Calculated properties

Formula & Symmetry & System & Method & Result & observed \\
\hline
AuTaO4 & C2/c & - & r2SCAN & magnetic moment 0.00 μ_B/atom & - \\
SBrF$_{6}$B & P1, No. 1 & - & r²SCAN+D4 & ΔE$_{f}$ -2.09 eV/atom & - \\
delafossite-type TaCuN$_{2}$ & - & NM calculation & r2SCAN & mass per unit volume 9.15 g cm⁻³; crystal binding energy relative to isolated atoms 6.06 eV/atom & - \\
CuOHF & P2$_{1}$/c, No. 14 & - & r2SCAN & volume per atom 9.8 Å^3/atom & volume = 9.87 Å³/atom (diffraction) \\
ZrCl2 & Pnma & - & HSEsol & ΔE$_{f}$ -1.86 eV/atom & ZrCl2 (phase not stated): formation enthalpy = -120 kcal/mol (single crystal, 298.15 K) \\
CoCaLi$_{2}$O$_{4}$ & I$\bar{4}$2m, No. 121 & - & r2SCAN & mass per unit volume 3.39 g cm⁻³; energy relative to the most stable decomposition products 92 meV/atom; crystal binding energy relative to isolated atoms 4.69 eV/atom & - \\
SbOCl$_{4}$ & P1, No. 1 & - & r²SCAN+D3 & volume per atom 25.6 Å^3/atom & - \\
Cs3AgCoO4 & P1 & - & r2SCAN & mass per unit volume 4.86 g cm⁻³; energy relative to the most stable decomposition products 86 meV/atom; crystal binding energy relative to isolated atoms 3.52 eV/atom & - \\
Nb$_{2}$SrBa$_{2}$O$_{8}$ & P2$_{1}$/m, No. 11 & - & r2SCAN & magnetic moment 0.00 μ_B/atom & - \\
VCaSi$_{2}$O$_{6}$ & C2/c, No. 15 & - & HSE06 & magnetic moment 0.00 μ_B/atom & - \\
ZnLa$_{2}$O$_{2}$Cl$_{4}$ & P$\bar{4}$m2, No. 115 & - & r²SCAN+rVV10 & energy relative to the most stable decomposition products 42 meV/atom & - \\
ZnBa$_{2}$N$_{2}$ & I4/mmm, No. 139 & - & HSE06 with spin-orbit coupling & calculated bandgap 1.21 eV & - \\
RhMnTlSe$_{3}$ & R3m, No. 160 & - & r2SCAN & volume per atom 23.6 Å^3/atom & - \\
VNiF$_{8}$ & P$\bar{1}$, No. 2 & - & r²SCAN+U & mass per unit volume 3.30 g cm⁻³; energy relative to the most stable decomposition products 11 meV/atom & - \\
Co$_{4}$MgPr & F$\bar{4}$3m, No. 216 & - & r2SCAN & volume per atom 15.1 Å^3/atom & - \\
Ga$_{4}$CdSb$_{4}$Te & Cm, No. 8 & - & HSE06 & calculated bandgap 0.88 eV & Ga4CdSb4Te (alloy, F-43m): band gap = 0.8 eV (300 K, handbook value) \\